Computed values

Crystal; Space group; System; experimental value; Theory; Result
tetragonal TiPtPd2; P4/mmm, no. 123; on the lattice of HfPtPd2; -; r2SCAN; lowest optical phonon frequency at Γ (imaginary shown as negative) 94.44 cm⁻¹
cubic RuRhCdSn; F-43m, no. 216; -; -; HISS; lowest optical phonon frequency at Γ (imaginary shown as negative) 177.9 cm⁻¹
YAP (yttrium orthoaluminate); -; at 6 GPa; "YAlO3 (Pnma) at ambient pressure: refractive index = 1.938 (at 589 nm); YAlO3 (orthorhombic distorted perovskite (Pbnm), Pnma) at ambient pressure: electronic permittivity = 3.7 (single crystal, along c, 300 K, spectroscopic ellipsometry)"; PBEsol; "lowest optical phonon frequency at Γ (imaginary shown as negative) 134.3 cm⁻¹; average high-frequency dielectric constant 4.158; directionally averaged long-wavelength refractive index 2.039"
monoclinic Ca4PNBr2; P2/m, no. 10; -; -; r2SCAN; "lowest optical phonon frequency at Γ (imaginary shown as negative) 65.55 cm⁻¹; average high-frequency dielectric constant 4.913; directionally averaged long-wavelength refractive index 2.216"
BaZn2Sn3; P6/mmm; -; -; PBEsol; lowest optical phonon frequency at Γ (imaginary shown as negative) 34.31 cm⁻¹
Ta5W; P-3m1; -; -; EAM (force field); lowest optical phonon frequency at Γ (imaginary shown as negative) 96.17 cm⁻¹
AgCuSc2Se4; I-42m; -0.75% uniaxial strain along [001]; -; r2SCAN; "lowest optical phonon frequency at Γ (imaginary shown as negative) 26.16 cm⁻¹; average high-frequency dielectric constant 7.211; directionally averaged long-wavelength refractive index 2.685"
cubic Sr6ZrO8; Fm-3m, no. 225; -; -; rigid-ion Morse (force field); lowest optical phonon frequency at Γ (imaginary shown as negative) 76.67 cm⁻¹
CdSiF6; Fm-3m; -; -; PBEsol; "lowest optical phonon frequency at Γ (imaginary shown as negative) -60.01 cm⁻¹; average high-frequency dielectric constant 2.007; directionally averaged long-wavelength refractive index 1.417; birefringence Δn (ne − no) 0.000"
tetragonal Ba2CuAgC; P4/mmm, no. 123; -; -; MACE-MPA-0 (machine-learned potential); lowest optical phonon frequency at Γ (imaginary shown as negative) 32.47 cm⁻¹
In2Ga2PAs3; P3m1; +2.4% uniaxial strain along [0001]; -; PBEsol; lowest optical phonon frequency at Γ (imaginary shown as negative) 38.52 cm⁻¹
monoclinic PtCo4Pd; P2/m, no. 10; -; -; PET-OMat-S (machine-learned potential); lowest optical phonon frequency at Γ (imaginary shown as negative) 86.49 cm⁻¹
monoclinic CaInO2Cl; C2/m, no. 12; -; -; PBEsol; lowest optical phonon frequency at Γ (imaginary shown as negative) 79.48 cm⁻¹
orthorhombic Ba2Pd3Ga; Pmm2, no. 25; on the lattice of Ba2Au3Ga; -; PBEsol; lowest optical phonon frequency at Γ (imaginary shown as negative) 46.54 cm⁻¹
tetragonal In2AsN; P4/mmm, no. 123; at 6 GPa; -; PET-OMat-S (machine-learned potential); lowest optical phonon frequency at Γ (imaginary shown as negative) -167.1 cm⁻¹
rhombohedral ordered Zn0.25Hg0.75S; R3m, no. 160; -; -; Stillinger-Weber (force field); lowest optical phonon frequency at Γ (imaginary shown as negative) 39.26 cm⁻¹
rhombohedral Zn7Se3Te4; R3m, no. 160; -; -; PBEsol; lowest optical phonon frequency at Γ (imaginary shown as negative) 24.72 cm⁻¹
hexagonal Nb6CN5; P-6m2, no. 187; -; -; PET-OMat-S (machine-learned potential); lowest optical phonon frequency at Γ (imaginary shown as negative) 88.76 cm⁻¹
ZnInAlS4; I-4; +3% biaxial strain in the (100) plane, other dimensions held; -; PBEsol; "lowest optical phonon frequency at Γ (imaginary shown as negative) 86.35 cm⁻¹; average high-frequency dielectric constant 5.667; directionally averaged long-wavelength refractive index 2.381"
rhombohedral ordered Sn0.25Si0.75; R-3m, no. 166; +3% biaxial strain in the (0001) plane, other dimensions held; -; r2SCAN; lowest optical phonon frequency at Γ (imaginary shown as negative) 53.30 cm⁻¹
InGa3P2As2; R3m; +1.12% shear strain between [0001] and [1-100]; -; HSE06; lowest optical phonon frequency at Γ (imaginary shown as negative) 46.05 cm⁻¹
cubic MgTiCuZn; F-43m, no. 216; +1% biaxial strain in the (110) plane; -; PBEsol; lowest optical phonon frequency at Γ (imaginary shown as negative) 118.6 cm⁻¹
NbV2Mo3; C2/m; -; -; HSE06; lowest optical phonon frequency at Γ (imaginary shown as negative) 183.2 cm⁻¹
CsKCdO2; C2/m; -; -; MACE-MPA-0 (machine-learned potential); lowest optical phonon frequency at Γ (imaginary shown as negative) 34.34 cm⁻¹